We ran DFT (r2SCAN) on Ag$_{4}$In$_{3}$Sn$_{2}$Sb (P3m1, #156) and found that its calculated E$_{gap}$ is 0.00 eV.

When Sr$_{3}$SiO (Pnma, #62) (under +4.5% shear between [010] and [001]) is calculated with DFT (r2SCAN), the electron effective mass is 0.19 m0.

When BeCd$_{4}$S$_{5}$ (I$\bar{4}$, #82) ((001)-plane biaxial strain: +2.25%) is calculated with GLLB-SC, the electron effective mass is 0.20 m0.

When wurtzite CdS (P6$_{3}$mc, #186) (under +4.5% shear between [0001] and [11$\bar{2}$0]) is calculated with DFT (PBEsol), the calculated E$_{gap}$ is 1.03 eV. Experimentally, unstrained CdS (wurtzite, P63mc) has a band gap of 2.41 eV (300 K).

We ran rev-vdW-DF2 on 2H-CdI$_{2}$ (P$\bar{3}$m1, #164) and found that its V/N is 36.0 Å3/atom. In the lab, CdI2 (P3m1) shows a volume of 35.48 Å³/atom (diffraction).

When La$_{2}$BiAs (P4/mmm, #123) (at p = 1 GPa) is calculated with DFT (PBEsol), the V/N is 31.4 Å3/atom.

When ScPt5As (P4/mmm) is calculated with MACE-MPA-0 (machine-learned potential), the bulk modulus B is 192 GPa.

When PuRuB$_{4}$ (Cmmm, #65) is calculated with DFT (PBEsol) (remark: not the ground state), the net spin moment is 0.75 Bohr magnetons per atom.

When BiSb$_{3}$As$_{4}$S$_{4}$ (Cm, #8) is calculated with vdW-DF2, the formation enthalpy is -0.18 eV/atom.

When C$_{4}$H$_{5}$BrAtN$_{3}$ (P$\bar{1}$, #2) is calculated with HSE06+D3, the calculated E$_{gap}$ is 2.68 eV.

We ran WC on Rh5NiAl6 (Cmmm) and found that its N(E) within ~0.4 eV of E$_{F}$ is 0.404 states/eV per atom.

We ran DFT (r2SCAN) on Ca$_{3}$Al$_{3}$Ge$_{2}$NbO$_{14}$ (P321, #150) and found that its Voigt–Reuss–Hill shear modulus is 45.87 GPa, its VRH Young's modulus is 120.9 GPa, its C11 is 151.9 GPa, its C12 is 78.83 GPa and its C13 is 79.04 GPa.

When La$_{2}$Zn$_{5}$Al$_{3}$ (P$\bar{4}$m2, #115) (at p = 1.5 GPa) is calculated with SOGGA (remark: doubtful), the N(E) within ~0.2 eV of E$_{F}$ is 0.382 states/eV per atom.

When TaMo$_{2}$B$_{2}$ (P4/mbm, #127) ((001)-plane biaxial strain: +1.6%) is calculated with PET-OMat-S (machine-learned potential), the V/N is 12.1 Å3/atom.

We ran DFT (PBEsol) on CsKPH5 (Cm) (remark: doubtful) and found that its electron effective mass is 0.72 m0.

When Cd3Hg2Zn3S8 (P3m1) is calculated with BEEF-vdW (remark: doubtful: it includes the strain energy of another functional's geometry), the formation enthalpy is -0.56 eV/atom.